Simulation summary

compound & symmetry & case & functional & remark & result & measured \\
\hline
Fe3Al & I4/mmm & (100) surface, 8.0 Å film & r2SCAN & doubtful: it includes the strain energy of another functional's geometry & surface energy γ 2.13 J/m^2 & - \\
laurionite-type SrHOI(010) slab & - & 6.3 Å thick film & HSE12+SOC & - & calculated direct gap Eg,dir 4.262 eV & - \\
La2AuAl7 & P4mm & Pb substituting for Al (site 2 of 5), 1 in 28 & HSE06 & - & substitution energy E_sub 1.07 eV & - \\
ordered W0.5Mo0.5SSe & Pmc2_1, orthorhombic & free-standing 2D crystal, N = 2 layers & vdW-DF3-opt2 & - & calculated direct gap Eg,dir 1.524 eV & W0.5Mo0.5SSe (alloy, P63/mmc): optical gap 1.74 eV (nanostructure, UV-Vis absorbance) \\
ZrMoTiSe3Te3 & Cm, monoclinic & - & SCAN+rVV10 & doubtful: it includes the strain energy of another functional's geometry & mixing energy relative to Mo2TiSe3Te3 and Zr2TiSe3Te3 in the Cm structure 104.7 meV atom⁻¹ & - \\
Y2RhSn(100) slab & P2_1/m, monoclinic & 11.6 Å thick film & HSE06 & - & density of states within about 0.2 eV of the Fermi energy 0.535 states/eV per atom & - \\
ordered In0.5Al0.5Se & I4/mcm, tetragonal & phosphorus incorporated on the selenium sublattice, 1/16 substitution & HSE06 & doubtful: it includes the strain energy of another functional's geometry & substitution energy E_sub 1.85 eV & - \\
ordered Sr0.5Ca0.5Si2(100) slab & I-4m2, tetragonal & 6.5 Å thick film & LDA & - & density of states within about 0.2 eV of the Fermi energy 0.425 states/eV per atom & - \\
BaSr2S3 & Immm, orthorhombic & oxygen incorporated on the sulfur sublattice (site 1 of 2), 1/15 substitution & r2SCAN & - & a-axis length 4.330 Å; length of lattice vector b 6.103 Å; c 13.03 Å; ⟨d⟩ from the doped site to its 6 NNs 2.894 Å; change in average atomic volume -2.663 % & - \\
Pd4CoCu3O8 & R-3m, rhombohedral & - & SOGGA11 & doubtful: it includes the strain energy of another functional's geometry & enthalpy of formation -0.22 eV per atom & - \\
Rh2Sn & Pnma & (110) surface, 10.0 Å film & PBEsol & - & density of states within about 0.2 eV of the Fermi energy 0.909 states/eV per atom & - \\
Sr2CuInO3S & P4/nmm, tetragonal & potassium incorporated on the strontium sublattice (4-fold site), 1/8 substitution & r2SCAN & - & a-axis length 4.090 Å; c 15.85 Å; ⟨d⟩ from the doped site to its 4 NNs 2.709 Å; change in average atomic volume 1.657 % & - \\
Magnéli phase Ti5O9 & - & indium incorporated on the titanium sublattice (site 1 of 6), 1/10 substitution & HSE12s & - & net magnetic moment of the simulation cell (spin only) 3 Bohr magnetons; highest spin moment of any atom 0.649 Bohr magnetons & - \\
ScCoFeGe2(100) slab & I-4m2, tetragonal & 7.7 Å thick film & r2SCAN & - & density of states within about 0.2 eV of the Fermi energy 0.512 states/eV per atom; spin polarisation in the vicinity of the Fermi level -12.57 %; highest spin moment of any atom 2.827 Bohr magnetons & - \\
K2LiAs & Cmcm, orthorhombic & neutral antisite arsenic on the lithium sublattice, relative to the pure elements, supercell of 32 atoms & GAM & doubtful: it includes the strain energy of another functional's geometry & formation enthalpy 0.19 eV & - \\
Ti3Se2 & I4/mmm, tetragonal & free-standing 2D crystal, 1 layer thick & HSE06+D3(BJ) & doubtful: it includes the strain energy of another functional's geometry & enthalpy of formation -0.90 eV per atom & - \\
VPd2Au & R3m & - & MACE-MPA-0 (machine-learned potential) & - & elastic stiffness coefficient c44 27.83 GPa; Poisson's ratio (Voigt–Reuss–Hill average) 0.387; longitudinal wave speed cL in a polycrystal 3.991 km s⁻¹; aggregate shear-wave velocity VS 1.715 km s⁻¹; θD from elastic constants 230.2 K & - \\
Nb5Ru6Pt(001) slab & Immm, orthorhombic & 6.3 Å thick film & PBEsol & - & work function 4.76 eV & - \\
Ru6Al5P(001) slab & Immm, orthorhombic & 6.3 Å thick film & HSE06 & - & density of states within about 0.2 eV of the Fermi energy 0.433 states/eV per atom & - \\
ordered Cs0.5K0.5O & C2/c, monoclinic & calcium incorporated on the potassium sublattice, 1/8 substitution & PBEsol & - & substitution energy E_sub -0.55 eV & - \\
Rh6CuAl5(010) slab & Cmmm, orthorhombic & 18.8 Å thick film & PBEsol & - & work function 4.92 eV & - \\
SrZn11 & I4_1/amd, tetragonal & gold incorporated on the zinc sublattice (site 1 of 3), 1/22 substitution & r2SCAN & - & a-axis length 10.64 Å; c 6.777 Å; ⟨d⟩ from the doped site to its 12 NNs 2.855 Å; change in average atomic volume 0.505 % & - \\
Cs3Cl2Br(10-10) slab & P-3m1, trigonal & 12.8 Å thick film & r2SCAN & - & electron affinity χ 1.25 eV & - \\
Sr2Cu3Al6 & P31m, trigonal & neutral interstitial nitrogen atom, 33 atoms per supercell & BEEF-vdW & - & density of states within about 0.4 eV of the Fermi energy 0.428 states/eV per atom & - \\
AgMnSe2(10-10) slab & P-3m1, trigonal & 6.5 Å thick film & optB88-vdW & doubtful: it includes the strain energy of another functional's geometry & surface energy γ 0.56 J/m^2 & - \\
KHI2 & I4/mcm, tetragonal & - & r2SCAN & - & atomic volume 34.9 Å³ per atom & - \\
ordered W0.5Mo0.5S0.5Se1.5 & Pmc2_1, orthorhombic & - & HSE06+D3 & - & a-axis length 3.234 Å; length of lattice vector b 5.596 Å; c 13.01 Å; mass density 7.743 g/cm3; ⟨dNN⟩ 2.446 Å; mean interlayer distance 6.503 Å & - \\
Y3PdAg2 & P4/mmm & (110) surface, 7.5 Å film & r²SCAN+SOC & - & work function 3.26 eV & - \\
KPdH & Cmcm, orthorhombic & neutral palladium vacancy defect, 36 atoms per supercell & PBEsol0 & - & calculated maximum bandgap in the neighbourhood of the Fermi energy 2.391 eV; calculated gap between the highest occupied and lowest unoccupied levels 2.391 eV & - \\
FeIr7 & I4/mmm, tetragonal & ruthenium incorporated on the iron sublattice, 1/4 substitution & r2SCAN & - & density of states within about 0.4 eV of the Fermi energy 0.817 states/eV per atom; spin polarisation in the vicinity of the Fermi level 1.13 %; highest spin moment of any atom 3.330 Bohr magnetons & - \\
Hf3PtS8 & P2/m, monoclinic & - & rVV10 & - & lowest optical-branch frequency at the BZ center (negative for an imaginary mode) 41.94 cm-1 & - \\
Zr3Ti2NbSn2Pb & Amm2, orthorhombic & - & PET-OMat-S (machine-learned potential) & - & bulk elastic modulus 112 GPa & - \\